First-principles data

Compound  Symmetry  System  Functional  Remark  Result  experiment
alpha-MnSe  Fm-3m  -  PBEsol+DMFT  not the ground state  max. long-lived d moment (PM state) 4.810 Bohr magnetons; largest instantaneous d-electron local moment 4.829 Bohr magnetons  -
Ta5V5Ru2  Pmma  2 + 2 superlattice  r2SCAN  -  avg. distance from Ta to its 8 NNs 2.755 Å  -
dititanium carbide  P$\bar{3}$m1, No. 164  -  HSE06  -  V/N 13.1 Å³/atom  -
SnZnTeSe  P3m1, No. 156  -  rev-vdW-DF2  -  m$_{e}$* 0.47 m0  -
Ti2Fe2Ir2AlGa  P-4m2  1 + 1 superlattice  r2SCAN  -  hole eff. mass (directional harmonic avg.) 0.287 m0  -
BaGa$_{3}$Ge  I4mm, No. 107  -  r2SCAN  -  enthalpy of formation -0.46 eV atom⁻¹  -
Ag$_{2}$AlGaO$_{4}$  R$\bar{3}$m, No. 166  2/2 SL  vdW-DF2  -  m$_{e}$* 0.47 m0  -
W$_{2}$HfVS$_{8}$  Pmm2, No. 25  1/1 SL  TASK  doubtful: the average over energy may be far from the value at the Fermi level itself, and can even change the other way  DOS within ~0.4 eV of E$_{F}$ 0.402 states/eV per atom  -
Ir$_{3}$Sn  Pm$\bar{3}$m, No. 221  -  LAK  doubtful: it includes the strain energy of another functional's geometry  enthalpy of formation 0.06 eV atom⁻¹  -
2H-aluminum nitride  -  -  vdW-DF-cx  -  elastic modulus C$_{33}$ 359.4 GPa; elastic modulus C$_{44}$ 111.6 GPa; ν$_{VRH}$ 0.248; hardness (Vickers, empirical estimate) 18.10 GPa; v$_{L}$ (polycrystal) 10.56 km s⁻¹; shear sound speed (polycrystalline) 6.113 km s⁻¹  C33 395 GPa (hexagonal, single crystal, 298 K), C44 125 GPa (wurtzite, 298 K), Poisson's ratio 0.25 (ceramic, hot-pressed), Knoop hardness 12 GPa (295 K), longitudinal speed of sound 11354 m/s (wurtzite), transverse speed of sound 6.396 km/s (single crystal, average of measured single-crystal elastic constants)
B8 aluminum arsenide  -  -  RPA@r2SCAN  -  enthalpy of formation -0.36 eV atom⁻¹  AlAs (F-43m): formation enthalpy -0.60279 eV/atom (298.15 K)
tin diselenide  I$\bar{4}$2d, No. 122  -  PBEsol+D3(BJ)  -  m$_{e}$* 0.25 m0  SnSe2 (trigonal, P-3m1): electron mass 2.9 m_e (density-of-states)
Hf2Zr2C2SeS  P3m1  2 + 2 superlattice  r2SCAN  -  density 8.936 g/cc; nearest-neighbor distance averaged over all atoms 2.412 Å; lattice parameter a 3.429 Å; cell parameter along the c axis 24.62 Å; avg. distance from S to its 6 NNs 2.682 Å; avg. distance from Se to its 6 NNs 2.773 Å  -
potassium sodium niobate  Pmma, No. 51  2/2 SL  r2SCAN  -  enthalpy of formation -2.79 eV atom⁻¹  -
PdCuTe2Se2  P2  4 + 4 superlattice  SevenNet-0 (machine-learned potential)  -  V/N 23.4 Å³/atom  -
BaAgBi  P6$_{3}$/mmc, No. 194  -  PET-MAD-S 1.6 (machine-learned potential)  -  enthalpy of formation -0.81 eV atom⁻¹  -